DFT results

SnAu$_2$BaS$_4$ (C222$_1$) by DFT-HSE06 -> calculated width of the largest electronic gap close to E$_F$ 1.658 eV, calculated HOMO-LUMO gap 1.658 eV
RbInMo2O8 (P-3m1), neutral O vacancy (3-fold site), 36-atom cell by DFT-HSE06 -> calculated width of the largest electronic gap close to E$_F$ 3.627 eV, calculated HOMO-LUMO gap 3.627 eV
cubic perovskite TlMnCl3 (Pm-3m) by DFT-HSE06 -> calculated width of the largest electronic gap close to E$_F$ 4.950 eV, calculated HOMO-LUMO gap 4.950 eV, maximum atom-resolved spin moment 4.556 μB; vs expt.: TlMnCl3 (phase not stated): ordered moment 4.7 μB (for Mn, 77 K)
MnNaO$_4$ (P2$_1$/c), neutral Mn-site vacancy (VMn), 24-atom cell by DFT-HSE06 -> calculated width of the largest electronic gap close to E$_F$ 1.306 eV, calculated HOMO-LUMO gap 0.443 eV, cell spin magnetic moment 5 μB, maximum atom-resolved spin moment 0.770 μB
RhAuO$_2$ (P6$_3$/mmc) by DFT-HSE06 -> calculated width of the largest electronic gap close to E$_F$ 1.709 eV, calculated HOMO-LUMO gap 1.709 eV
Ge$_2$Bi$_2$STe$_4$ (R3m), neutral S-on-Te antisite (STe) (next to 3 Bi), 36-atom cell by DFT-HSE06 -> calculated width of the largest electronic gap close to E$_F$ 0.815 eV, calculated HOMO-LUMO gap 0.815 eV
tetragonal WO$_3$ (P4/nmm) by DSH -> calculated width of the largest electronic gap close to E$_F$ 2.389 eV, calculated HOMO-LUMO gap 2.389 eV; vs expt.: WO3 (phase not stated): band gap 2.6 eV (direct)
HfZrTiS6 (P3m1) by DD-r2SCANH -> calculated width of the largest electronic gap close to E$_F$ 1.183 eV, calculated HOMO-LUMO gap 1.183 eV
ZnMoO4 (C2/m), neutral Mo vacancy (site 2 of 2), 24-atom cell by DD-RSH-CAM -> calculated width of the largest electronic gap close to E$_F$ 5.947 eV, calculated HOMO-LUMO gap 5.947 eV; vs expt.: undoped ZnMoO4 (wolframite, P2/c): band gap 3.22 eV
SrLiP (P4/nmm), P-site Se (SeP), 1 in 16 by DFT-HSE06 -> calculated width of the largest electronic gap close to E$_F$ 1.501 eV, calculated HOMO-LUMO gap 0.000 eV
ZrV2O7 (Pa-3) by SCAN0 -> calculated width of the largest electronic gap close to E$_F$ 5.048 eV, calculated HOMO-LUMO gap 5.048 eV; vs expt.: optical gap 2.05 eV (ceramic, 298 K, UV-vis absorption)
NaGeBiTe3 (P3m1) by DFT-HSE06 -> calculated width of the largest electronic gap close to E$_F$ 1.359 eV, calculated HOMO-LUMO gap 1.359 eV
LiH$_2$SeI (Pmma), Se-site Sb (SbSe), 1 in 8 by DFT-r2SCAN -> calculated width of the largest electronic gap close to E$_F$ 1.529 eV, calculated HOMO-LUMO gap 1.442 eV
ZnCd$_3$Se$_3$Te (Pm), neutral Se-site vacancy (VSe) (site 1 of 3), 32-atom cell by r2SCAN+D3(BJ)-ATM -> calculated width of the largest electronic gap close to E$_F$ 1.714 eV, calculated HOMO-LUMO gap 1.714 eV
CsSiP2O7F (P21) by DFT-HSE06 -> calculated width of the largest electronic gap close to E$_F$ 7.300 eV, calculated HOMO-LUMO gap 7.300 eV
Zr$_3$HfS$_6$Se$_2$ (P2/m), Se-site Te (TeSe), 12.5% Te by r2SCAN+rVV10 -> calculated width of the largest electronic gap close to E$_F$ 0.600 eV, calculated HOMO-LUMO gap 0.600 eV
AlIn$_6$P$_7$ (Cm), neutral In-site vacancy (VIn) (site 3 of 3), 28-atom cell by TASK -> calculated width of the largest electronic gap close to E$_F$ 1.686 eV, calculated HOMO-LUMO gap 0.000 eV
Ba4HfO6 (R-3c), Sb substituting for Hf, 1 in 4 by DFT-HSE06 -> calculated width of the largest electronic gap close to E$_F$ 2.835 eV, calculated HOMO-LUMO gap 0.921 eV, cell spin magnetic moment 1 μB, maximum atom-resolved spin moment 0.195 μB
SrBiO2Cl (P21/m) by DFT-HSE06 -> calculated width of the largest electronic gap close to E$_F$ 4.733 eV, calculated HOMO-LUMO gap 4.733 eV; vs expt.: SrBiO2Cl (Cmcm): band gap 3.5 eV (powder)
Zn$_3$MgSi$_2$O$_8$ (C2) by DFT-HSE06 -> calculated width of the largest electronic gap close to E$_F$ 4.964 eV, calculated HOMO-LUMO gap 4.964 eV
CdGa2SiO6 (P-3m1), neutral Cd vacancy, 40-atom cell by DFT-PBEsol -> calculated width of the largest electronic gap close to E$_F$ 0.509 eV, calculated HOMO-LUMO gap 0.000 eV
TiFe$_3$Bi$_3$PbO$_{12}$ (P1) by DFT-HSE06 (remark: not the ground state) -> calculated width of the largest electronic gap close to E$_F$ 2.849 eV, calculated HOMO-LUMO gap 2.849 eV, maximum atom-resolved spin moment 3.979 μB
AlGa$_3$In$_4$As$_8$ (Pm) by DSH -> calculated width of the largest electronic gap close to E$_F$ 0.978 eV, calculated HOMO-LUMO gap 0.978 eV
In$_4$HgP$_4$S (R3m), In-site Ge (GeIn) (site 2 of 4), 1 in 16 by r2SCAN+D3(BJ)-ATM -> calculated width of the largest electronic gap close to E$_F$ 0.606 eV, calculated HOMO-LUMO gap 0.000 eV
chalcopyrite CdGeP2 (I-42d) by DFT-HSE06 -> calculated width of the largest electronic gap close to E$_F$ 1.762 eV, calculated HOMO-LUMO gap 1.762 eV; vs expt.: band gap 1.72 eV (chalcopyrite, 300 K, direct, undoped)
ordered Ga$_{0.25}$Al$_{0.75}$N (P-4m2), neutral Al-site vacancy (VAl) (site 1 of 2), 32-atom cell by DFT-HSE06 -> calculated width of the largest electronic gap close to E$_F$ 2.701 eV, calculated HOMO-LUMO gap 0.000 eV; vs expt.: Ga0.25Al0.75N (alloy, wurtzite, P63mc): band gap 5.25 eV (film, 300 K, deep-UV photoluminescence)
In6TeS2Se3 (Cm) by HSE06+D3(BJ) -> calculated width of the largest electronic gap close to E$_F$ 1.266 eV, calculated HOMO-LUMO gap 1.266 eV
AlGa$_4$InSb$_6$ (P2) by DD-RSH-CAM -> calculated width of the largest electronic gap close to E$_F$ 0.741 eV, calculated HOMO-LUMO gap 0.741 eV
AlMnSi (Pnma), Al-site In (InAl), 1 in 8 by DD-PBE0+SOC -> calculated width of the largest electronic gap close to E$_F$ 0.797 eV, calculated HOMO-LUMO gap 0.797 eV
CrKSeTe (R3m), neutral H interstitial defect (H$_{\mathrm{i}}$), 28-atom cell by r2SCANh -> calculated width of the largest electronic gap close to E$_F$ 1.124 eV, calculated HOMO-LUMO gap 1.124 eV, cell spin magnetic moment 20 μB, maximum atom-resolved spin moment 3.282 μB
LiH$_3$NI (P2$_1$), Li-site Na (NaLi), 1 in 12 by r2SCANh -> calculated width of the largest electronic gap close to E$_F$ 5.264 eV, calculated HOMO-LUMO gap 5.264 eV
NbTlNa$_2$O$_4$ (I-42m), Nb-site Sn (SnNb), 1 in 4 by DD-r2SCANH -> calculated width of the largest electronic gap close to E$_F$ 3.296 eV, calculated HOMO-LUMO gap 0.000 eV, cell spin magnetic moment 1 μB, maximum atom-resolved spin moment 0.172 μB